PW91 gives rutile hafnium oxide a computed minimum vertical band gap of 3.901 eV. Measurements on HfO2 (phase not stated) find a smallest direct gap of 5.9 eV. LDA predicts that 1T-titanium diselenide (under biaxial strain of -1.6% in the (0001) plane) has a density of states N(E) averaged over approximately EF ± 0.2 eV of 0.334 states/eV per atom, a mean magnitude of the group velocity on the Fermi surface of 4.203 10⁵ m/s, an energy relative to the unstrained structure of 4.793 meV atom⁻¹ and a half-trace of the in-plane stress tensor (compression negative) of -2.367 GPa. PBE gives zirconium monosulfide (P4/nmm) (under biaxial strain of -1% in the (100) plane) a computed bandgap energy of 0.00 eV. When unstrained ZrS (NaCl type, Fm-3m) is measured, the band gap is 0 eV (a metal, no gap). PBE predicts that FeCu3Cd10 (P63/mmc) has an atomic volume of 19.3 Å³/atom. PBE gives a two-dimensional crystal of BiSbSeTe2 (remark: doubtful) a conduction band minimum below the vacuum level of 4.85 eV. PET-MAD-S 1.6 (machine-learned potential) predicts that GaScN2 (R-3m) has a ΔE relative to the C2 configuration of -23.35 meV atom⁻¹. PW91 gives VTi4CN4 (R3m) a density of states N(E) averaged over approximately EF ± 0.2 eV of 0.466 states/eV per atom. PBEsol gives BiY4AsO4 (C2/m) (uniaxial ε_[010] = -4.5%, ε⊥ = 0) a ⟨dNN⟩ of 2.402 Å, a shortest As–neighbor distance in the first coordination shell of 3.292 Å and a longest center-to-vertex distance in the As coordination polyhedron of 3.825 Å. PBE predicts that NbZrTa2O8 (P-4m2) has an atomic volume of 10.7 Å³/atom. SevenNet-0 (machine-learned potential) predicts that CuIrMoW (Pmm2) has an E_f of -0.10 eV/atom. PBEsol gives SnHfSi2O8 (I-4m2) an effective mass of electrons of 0.40 m0. PBE0 gives ZrSiC2 (R3m) (cell parameters taken from TiSiC2) a computed minimum vertical band gap of 2.366 eV. HSEsol predicts that GaBP2 (R3m) has a computed bandgap energy of 0.98 eV. vdW-DF-C09 predicts that Pt2Se3Te (P3m1) (-2.4% biaxial strain in the (0001) plane, other dimensions held) has a computed bandgap energy of 0.00 eV. PBEsol gives SnCu3Ag3Sb (Pmm2) (under biaxial strain of +1% in the (001) plane) a longest center-to-vertex distance in the Ag coordination polyhedron of 3.030 Å and a strain component in the direction normal to (001) of -1.299 %. vdW-DF-C09 predicts that Sn4Cu2NiPd (P-3m1) (cell parameters taken from PdNiAu2Sn4) has a density of states N(E) averaged over approximately EF ± 0.2 eV of 0.434 states/eV per atom. PBEsol predicts that PbYbSe2 (R-3m) (remark: 4f levels left out) has a computed minimum vertical band gap of 1.138 eV. PBE predicts that Ta2Nb3N5 (P-6m2) (-0.75% biaxial strain in the (0001) plane) has a computed bandgap energy of 0.00 eV. PBE predicts that Sn2Si3CGe4 (R3m) (+3% biaxial strain in (0001), no Poisson relaxation) has a ⟨dNN⟩ of 2.401 Å, a shortest C–neighbor distance in the first coordination shell of 2.220 Å and a longest center-to-vertex distance in the C coordination polyhedron of 2.440 Å. PBE gives Ru2Ta (Fd-3m) (cell parameters taken from TaFe2) a density of states N(E) averaged over approximately EF ± 0.2 eV of 0.917 states/eV per atom. PBE predicts that CrZr5Sb9 (P4/n) has a max. atomic spin moment ms of 3.220 μB. PBEsol gives Cu2TiHfGe2 (I4mm) (under biaxial strain of +1.2% in the (110) plane) a length of lattice vector a of 3.698 Å, a unit-cell edge length c of 13.38 Å, a mass density of 9.053 g cm⁻³, a ⟨dNN⟩ of 2.566 Å, a shortest Cu–neighbor distance in the first coordination shell of 2.516 Å and a longest center-to-vertex distance in the Cu coordination polyhedron of 2.956 Å. MS2 gives AlPd (Pm-3m) (cell parameters taken from PdIn) a computed bandgap energy of 0.00 eV. optB88-vdW gives La2FeAl3 (R-3m) a magnetization M of 0.37 Bohr magnetons per atom. PBEsol gives TiO2-II (Pbcn) a mass density of 4.374 g cm⁻³, a ⟨dNN⟩ of 1.866 Å, a length of lattice vector a of 4.534 Å, a b-axis length of 5.488 Å, a unit-cell edge length c of 4.875 Å and a ⟨d⟩ from the Ti site to its 6 NNs of 1.964 Å. When it is measured, the density is 4350 kg/m³ (α-PbO2 type, theoretical density from unit cell) and a = 4.531, b = 5.501, c = 4.906 Å (powder, on the paper's own axes). LDA gives spinel cadmium chromium sulfide a computed bandgap energy of 0.00 eV. As measured, it has an optical gap of 1.57 eV (optical absorption edge at room temperature). MEAM (force field) gives Co2FeMn (P2/m) an atomic volume of 11.4 Å³/atom. PBEsol predicts that a sheet of VPtS2Se2 has a work function of 5.32 eV. HSEsol predicts that NaCl-type cadmium telluride (cell parameters taken from HgTe) has a computed bandgap energy of 0.00 eV. Experiment gives unstrained CdTe (F-43m) a band gap of 1.56 eV (bulk). PET-OMat-S+D3(BJ) (machine-learned potential) predicts that AlCuCl2Br2 (Cm) has an atomic volume of 23.0 Å³/atom. PBEsol gives Ba2H3NO6 (P-62m) (+3.6% biaxial strain in (0001), no Poisson relaxation) (remark: without LO-TO splitting) a top zone-centre optical mode of 3645 cm^-1. r2SCAN+rVV10 predicts that SnTaSe4 (P-3m1) (cell parameters taken from VSnSe4) has a density of states N(E) averaged over approximately EF ± 0.2 eV of 0.321 states/eV per atom.